First-principles data

Task: estimate the DFT-HSE06 result for GaW3C2 (space group P6_3/mmc) (-0.8% biaxial strain in the (0001) plane).
Answer: N(E) within ~0.4 eV of EF 0.477 states/eV per atom

Q: What does DFT-HSE06 give for MgPb3Se4 (space group I4/mmm)?
A: The strong optical absorption onset E_onset at 10 μm⁻¹ is 1.971 eV, the reflectivity at 589 nm is 44.14 %, the n(589 nm) is 4.844, the imaginary refractive index (589 nm) is 0.729, the n(193 nm) is 1.267 and the imaginary refractive index (193 nm) is 1.554.

Q: What does r2SCAN+D4 give for C14N2H6SeS (space group P1)?
A: The electron effective mass m* is 0.44 m0.

Q: What does DFT-HSE06 give for TeO3 (space group R-3c) (+2.25% shear strain between [1-100] and [11-20])?
A: The computed E_gap is 2.98 eV.
In experiments on unstrained TeO3 (VF3-type rhombohedral (phase I, beta-TeO3), R-3c), the band gap is 3.25 eV (powder).

Q: What does PET-MAD-S 1.6 (machine-learned potential) give for TaW7 (space group Immm)?
A: The cell volume per atom is 16.2 Å³ per atom.

Q: What does DFT-HSE06 give for ZrCaN2 (space group P4/mmm) (P2/m order with 67% unlike pairs) (remark: doubtful: it includes the strain energy of another functional's geometry)?
A: The relative energy E_rel (reference: R-3m ordering) is 296.2 meV atom⁻¹.

Task: estimate the DFT (LDA) result for WSe3 (space group P4/mbm) (remark: doubtful: it includes the strain energy of another functional's geometry).
Answer: E_form 0.20 eV/atom

Q: What does DFT-HSE06 give for Ni3Pd2PtCo4 (space group P4mm) (at 10 GPa)?
A: The computed E_gap is 0.00 eV.